Formula	Symmetry	Case	Theory	Result	lab value
stishovite (SiO2)	P42/mnm	(110) surface, 14.8 Å film	HSE06@PBE	theoretical energy band gap 5.91 eV	bulk SiO2 (P42/mnm): optical gap 8.75 eV (single crystal, 290 K, optical absorption threshold)
perovskite SnSrO3	No. 62	(001)-oriented surface, 8.7-Å-thick slab	PBE+D3	IP 5.99 eV	SnSrO3 (Pnma): ionisation energy 7.923 eV (film, 11 nm, in situ UPS)
Ge3C	No. 186	neutral Ge vacancy defect (VGe) (next to 1 C), 32-atom supercell	PBEsol	maximum displacement of a host atom from its unrelaxed position 0.527 Å	-
InAgSeTe	No. 24	neutral In self-interstitial (In(i)), 32-atom supercell	revPBE	theoretical largest gap near E_F 0.300 eV; theoretical gap between the highest occupied and lowest unoccupied levels 0.000 eV	-
Mo2W3Si10	No. 69	(001)-oriented surface, 11.4-Å-thick slab	PBE	density of states within about 0.2 eV of the Fermi energy 0.473 states/eV per atom	-
NiCoHfSi2	No. 119	-	MACE-MPA-0 (machine-learned potential)	lowest optical phonon frequency at Γ (imaginary shown as negative) 105.4 1/cm	-
Sn2NbS4Se2	No. 156	As substitutional on Se (AsSe) (next to 3 Sn), substitution level 1/8	PBE+D3(BJ)	lattice parameter a 3.592 Å; unit-cell edge length c 17.67 Å; mean dopant-site bond length (CN = 3) 2.696 Å; relative change in volume per atom -0.316 %	-
rocksalt ScN	-	(110)-oriented surface, 6.4-Å-thick slab	CHGNet 0.3.0 (machine-learned potential)	surface energy σ 1.46 J/m²	-